When neutral Ag(Sc) in tetragonal AgFeSc₂ (space group P4/mmm, No. 123) (supercell size: 32 atoms) is calculated with HSE06, the density of states within about 0.4 eV of the Fermi level is 0.373 states/eV per atom.
We ran r2SCAN+D3(BJ) on monoclinic Pt₃VS₂Se₆ (space group Pm, No. 6) (remark: doubtful: it includes the strain energy of another functional's geometry) and found that its energy of formation is -0.51 eV per atom.
When triclinic Al₆GaIn₁₁As₁₈ (space group P1, No. 1) is calculated with HSE06, the computed widest gap near the Fermi level is 1.073 eV and the computed gap between filled and empty levels is 1.073 eV.
When Cs(K) in tetragonal FeKFCl₂ (space group P4/mmm, No. 123) (substitution level 1/6) is calculated with r2SCAN+rVV10, the computed widest gap near the Fermi level is 1.715 eV and the computed gap between filled and empty levels is 1.397 eV.
When the monoclinic BiSb₃Te₆(010) surface (space group P2₁/m, No. 11) (film thickness 8.5 Å) is calculated with HSE06, the computed smallest direct gap is 1.092 eV. Experimentally, bulk BiSb3Te6 (alloy, R-3m) has a band gap of 0.17 eV (FTIR absorption edge).
We ran r2SCAN+SOC on the (100) surface of NbRu3 (space group I4/mmm) (3.8 Å film) and found that its density of states within about 0.2 eV of the Fermi level is 1.619 states/eV per atom.
When Ca3Y3P3TeS2 (space group Cm) is calculated with PBEsol, the hole mass (harmonic mean over directions) is 0.501 m_e, the shear modulus (Hill average) is 44.77 GPa, the Young's modulus (Hill average) is 109.5 GPa, the highest zone-centre vibration of the computed cell is 314.1 cm⁻¹, the energy of mixing from CaYPTe and CaYPS in the R3m structure is 23.73 meV/atom and the Poisson's ratio (Hill average) is 0.223.
We ran LDA on the (100) surface of Pb2Sn2SeTe3 (space group C2/m) (14.5 Å film) and found that its ionization potential is 5.07 eV.
When the (100) surface of CrP2 (space group C2/m) (7.1 Å film) is calculated with r2SCAN, the mean distance to the nearest neighbour is 2.309 Å, the distance between the film's outermost nuclei is 5.329 Å and the shortest distance between two atoms is 2.270 Å.
We ran r2SCAN+D3(BJ) on orthorhombic IrAsTe (space group Pca2₁, No. 29) and found that its volume is 19.7 Å³ per atom.
When the rhombohedral ZnLi₄N₂(11-20) surface (space group R-3m, No. 166) (film thickness 3.6 Å) is calculated with HSE06, the surface energy is 0.70 J/m².
We ran PBEsol on hexagonal Ti₄C₂AsP (space group P-6m2, No. 187) and found that its computed band gap is 0.00 eV.
When the monoclinic Bi₂ScS₄Cl(010) surface (space group C2/m, No. 12) (film thickness 7.8 Å) is calculated with PBEsol, the surface energy is 0.50 J/m².
We ran optB88-vdW on monoclinic AuIrRhRuMg₄ (space group P2/m, No. 10) (remark: doubtful: it includes the strain energy of another functional's geometry) and found that its energy of formation is -0.37 eV per atom.
We ran PBEsol on the (10-10) surface of Zr3PtPd2Zn3 (space group P-62m) (18.5 Å film) and found that its density of states within about 0.2 eV of the Fermi level is 0.764 states/eV per atom.
We ran PET-OMat-S (machine-learned potential) on the tetragonal NiNb₄P(101) surface (space group P4/mcc, No. 124) (film thickness 3.8 Å) and found that its surface energy is 2.09 J/m².
We ran HSE06 on the rhombohedral Ga₃ZnCo₄(10-10) surface (space group R-3m, No. 166) (film thickness 3.5 Å) (remark: doubtful) and found that its work function is 4.32 eV.
When the monoclinic Al₃GaN₂P₂(010) surface (space group Cm, No. 8) (film thickness 5.2 Å) is calculated with r2SCAN, the electron affinity is 3.72 eV.
When the trigonal Al₂SrGe₂O₈(11-20) surface (space group P-3, No. 147) (film thickness 8.0 Å) is calculated with SevenNet-l3i5 (machine-learned potential), the surface energy is 1.21 J/m².
When Sc4BiTe2Se (space group I4/mmm) is calculated with r2SCAN, the density is 6.050 g/cm³, the mean distance to the nearest neighbour is 2.833 Å, the lattice constant a is 5.831 Å, the lattice constant c is 11.67 Å, the mean distance from Te to its 6 nearest neighbours is 2.922 Å and the mean distance from Se to its 6 nearest neighbours is 2.842 Å.
When a two-dimensional crystal of monoclinic WTaS₃Se (space group Cm, No. 8) (2L) is calculated with rVV10, the computed band gap is 0.00 eV.
We ran r2SCAN on monoclinic AgSrO₂ (space group C2/m, No. 12) and found that its energy of formation is -1.69 eV per atom.
When LaPtGe2 (space group Cmcm) is calculated with PET-OMat-S (machine-learned potential), the elastic Debye temperature is 246.1 K.
We ran TM on the tetragonal CdPb₄S₅(001) surface (space group I4/m, No. 87) (film thickness 8.8 Å) and found that its ionization potential is 4.66 eV.
We ran TASK on tetragonal Al₄OsNiB₄ (space group P4/m, No. 83) and found that its density of states within about 0.4 eV of the Fermi level is 0.202 states/eV per atom.
When the orthorhombic MoW₃Nb(010) surface (space group Fmm2, No. 42) (film thickness 4.5 Å) is calculated with r2SCAN, the density of states within about 0.2 eV of the Fermi level is 0.969 states/eV per atom.
When triclinic ZrHf₅B₃N₂ (space group P1, No. 1) is calculated with PBEsol, the computed band gap is 0.00 eV.
When Mo substituting for Ta in 2H-TaS2 (space group P63/mmc) (1 in 8) is calculated with rVV10, the density of states within about 0.4 eV of the Fermi level is 0.619 states/eV per atom.
When rhombohedral NiPdF₆ (space group R-3, No. 148) is calculated with PBEsol, the largest spin moment on one atom is 1.547 μB.
We ran r2SCAN on Ag(Li) (next to 4 Li and 4 Ni) in cubic InNiLi₂ (space group F-43m, No. 216) (substitution level 1/16) and found that its lattice constant a is 6.164 Å, its mean distance from the doped site to its 8 nearest neighbours is 2.667 Å and its change in volume per atom is 0.325 %.
We ran rigid-ion Morse (force field) on orthorhombic Sc₂SiGeO₇ (space group Imma, No. 74) (remark: doubtful: the cell and its end members may not have kept one structure) and found that its energy of mixing from Sc2Si2O7 and Sc2Ge2O7 in the Fd-3m structure is -2.871 meV/atom.
We ran r2SCAN on vanadium replacing W in monoclinic WCoSr₂O₆ (substitution level 1/4) and found that its net spin moment of the cell is 13 μB and its largest spin moment on one atom is 2.843 μB.